Calculated properties

| formula | space group | case | experimental value | theory | remark | result |
|---|---|---|---|---|---|---|
| Sr₂TiSnO₆ | Fm3̄m | - | - | LAK | doubtful: it includes the strain energy of another functional's geometry | formation energy -3.0 eV atom⁻¹ |
| Ti₂V₄O₉ | P3̄c1 | - | - | PBE+U | - | magnetization M 0.0 μB/atom |
| MoSSe | P3̄m1 | -3% biaxial strain parallel to (0001) | MoSSe (P3m1): optical gap 1.68 eV (film, 1 layer, photoluminescence) | HSE06@PBE | - | calculated electronic band gap 1.1 eV |
| AuNi₃ | Pmmm | - | - | DFT-LDA | - | formation energy 0.1 eV atom⁻¹ |
| Sn₂C₃ | R3̄m | - | - | rev-vdW-DF2 | - | DOS near EF (about ±0.2 eV) 0.244 states/eV per atom |
| SrCoNO₂ | P4/mmm | under uniaxial strain of +2.4% in the [110] direction | - | GGA-PBEsol | - | magnetization M 0.1 μB/atom |
| Cs₂LiInF₆ | Fm3̄m | - | - | HSE06@PBE | - | calculated direct band gap 7.418 eV |
| Cd₃ZnSeTe₃ | R3m | pressure: 1 GPa | - | r²SCAN | - | unit-cell edge length a 4.447 Å; c-axis lattice parameter 43.80 Å; mass density 5.740 g cm⁻³; average nearest-neighbour interatomic distance 2.683 Å; shortest Te–neighbor distance in the first coordination shell 2.629 Å; maximum distance from Te to its first-shell neighbors 2.823 Å |
| MnCd | Pm3̄m | - | - | GGA-PBE | not the ground state | magnetization M 1.9 μB/atom |
| In₄GaP₂As₃ | R3m | - | - | PET-MAD-S 1.6 (machine-learned potential) | without LO-TO splitting | highest phonon wavenumber at q = 0 (without LO–TO splitting) 345 cm-1 |
| Li₂TaOsO₆ | R3 | -1.2% biaxial strain parallel to (0001) | - | GGA-PBE | - | DOS near EF (about ±0.2 eV) 0.258 states/eV per atom; spin polarization near the Fermi level 31.89 %; largest local spin magnetic moment μ_spin 1.827 Bohr magnetons; elastic strain energy 2.435 meV atom⁻¹; mean in-plane stress σ∥ (positive = tensile) -2.727 GPa |
| Sn | Imma | -4.5% biaxial strain parallel to (001) | unstrained Sn (I41/amd): volume 27.06 Å³/atom (298 K, diffraction) | PET-OMAD-S (machine-learned potential) | doubtful | cell volume per atom 25 Å3/atom |
| Sr₂TiCrO₆ | P4/mmm | - | - | PET-OMat-S (machine-learned potential) | without LO-TO splitting | highest phonon wavenumber at q = 0 (without LO–TO splitting) 612 cm-1 |
| AlBNAs | R3m | -2.25% biaxial strain parallel to (101̄0) | - | GGA-PBEsol | - | unit-cell edge length a 3.254 Å; c-axis lattice parameter 15.89 Å; mass density 4.404 g cm⁻³; average nearest-neighbour interatomic distance 1.771 Å; shortest B–neighbor distance in the first coordination shell 1.567 Å; maximum distance from B to its first-shell neighbors 1.567 Å |
| TiPtS₄ | P3m1 | - | - | PBE+D3(BJ) | - | formation energy -0.9 eV atom⁻¹ |
| Li₂TiWO₆ | R3 | under uniaxial strain of -2.4% in the [0001] direction | - | HSE | - | calculated direct band gap 4.212 eV |